1. In2AlN3 (No. 186): SevenNet-0 (machine-learned potential) bulk modulus B 142 GPa
2. NaNiAs3O9 (P-6c2): PBE+U magnetic moment per atom 0.00 Bohr magnetons per atom
3. PtPb3P2 (No. 1): PET-OMat-S (machine-learned potential) cell volume per atom 26.5 Å³ per atom
4. BiNbSe4 (No. 65): DFT-PBE crystal density 5.946 g/cm3, mean nearest-neighbour distance 2.634 angstrom, a 9.384 angstrom, b lattice parameter 9.508 angstrom, lattice parameter c 3.867 angstrom, ⟨d⟩ from the Bi site to its 6 NNs 2.914 angstrom
5. Ni4Hg3Sn3 (No. 10): DFT-PBE formation energy -0.01 eV per atom
6. MgZnO2 (Pmn21): PBEsol+D3(BJ) calculated minimum direct energy gap 1.620 eV [lab value: MgZnO2 (alloy, P63mc): band gap = 4.5 eV (film)]
7. wurtzite SiGe, under uniaxial strain of -2.4% in the [11-20] direction: DFT (LDA) (remark: without LO-TO splitting) top zone-centre optical mode 422 cm-1 [lab value: Si0.5Ge0.5 (diamond-type random alloy, Fd-3m): highest zone-centre phonon = 490 cm⁻¹ (film, 300 K, Raman scattering)]
8. YScIn2N4 (No. 74), ordering with Imma symmetry, 46% of pairs unlike: MACE-MPA-0 (machine-learned potential) cell volume per atom 13.1 Å³ per atom
9. SnGeO4 (P2/c): SCAN calculated E_gap 1.71 eV
10. ZnRuP2 (No. 160), (0001) biaxial strain, ε = +2.4%: DFT-PBEsol average DOS within approximately ±0.2 eV of the Fermi level 0.817 states/eV per atom, Fermi-surface average of v_F 3.304 10⁵ m/s, E_strained − E_unstrained 10.41 meV/atom, mean in-plane stress σ_∥ (positive = tensile) 3.532 GPa
11. InB2N2P (No. 156): DFT-PBEsol crystal density 4.928 g/cm3, mean nearest-neighbour distance 1.794 angstrom, a 3.115 angstrom, lattice parameter c 7.835 angstrom, ⟨d⟩ from the In site to its 4 NNs 2.091 angstrom
12. MoPAs (No. 8), uniaxial strain ∥ [100]: +2.4%, transverse dimensions constant: rSCAN average DOS within approximately ±0.2 eV of the Fermi level 0.285 states/eV per atom